Computed values

DFT (LDA) predicts that neutral V_In (site 2 of 2) in ordered MgIn0.8Ga0.2 (#123) (40-atom cell) (remark: doubtful) has a density of states within about 0.4 eV of the Fermi level of 0.386 states/eV per atom. HSE06+D3(BJ) predicts that Br_S (site 10 of 10) in S10Ta2W3 (#1) (1 in 20) has a density of states within about 0.4 eV of the Fermi level of 0.217 states/eV per atom. DFT (LDA) predicts that neutral V_Ta (site 2 of 2) in ordered TaW0.5Mo0.5N2 (#10) (32-atom cell) has a density of states within about 0.4 eV of the Fermi level of 0.359 states/eV per atom. DFT-PBEsol predicts that Sc_Ti in Ir2Sn3Ti3 (#189) (1 in 9) has a density of states within about 0.4 eV of the Fermi level of 0.705 states/eV per atom. DFT-PBEsol predicts that neutral O_i in In7Y (#225) (32-atom cell) has a density of states within about 0.4 eV of the Fermi level of 0.476 states/eV per atom. DFT-PBEsol gives Co2FeSi (#225) a density of states within about 0.4 eV of the Fermi level of 1.183 states/eV per atom, a spin polarisation near the Fermi level of -68.62 %, a largest spin moment on one atom of 2.652 μB, a magnetocrystalline anisotropy (positive for an easy axis) of 0.000 meV/atom, a magnetocrystalline anisotropy per volume (positive for an easy axis) of 0.000 MJ/m³ and an orbital moment of the most magnetic element of 0.066 μB. Experiment gives Co2FeSi (Fm-3m) an ordered moment of 2.6 μB (L2_1 full Heusler, for Fe, 300 K, XMCD at L2). DFT-PBEsol gives La_Np in Co2Np (#227) (12.5% La) (remark: doubtful) a density of states within about 0.4 eV of the Fermi level of 1.925 states/eV per atom, a net spin moment of the cell of 13.74 μB and a largest spin moment on one atom of 2.414 μB. HISS predicts that neutral V_Sn (site 2 of 2) in Ag2Ni3Pd3Sn4 (#10) (24-atom cell) has a density of states within about 0.4 eV of the Fermi level of 0.325 states/eV per atom. DFT-PBEsol predicts that a neutral Ca-on-Ga antisite in Ca2Cu3Ga (P63/mmc) (36-atom cell) has a density of states within about 0.4 eV of the Fermi level of 0.504 states/eV per atom. DFT-r2SCAN predicts that Hf_V in Rh3V (#221) (1 in 8) has a density of states within about 0.4 eV of the Fermi level of 0.674 states/eV per atom. DFT-PBEsol gives In_Au in Au2Pt7Sr3 (#12) (1 in 6) a density of states within about 0.4 eV of the Fermi level of 0.527 states/eV per atom. LAK gives a neutral O interstitial in Mg4AuSn (R-3m) (24-atom cell) a density of states within about 0.4 eV of the Fermi level of 0.357 states/eV per atom.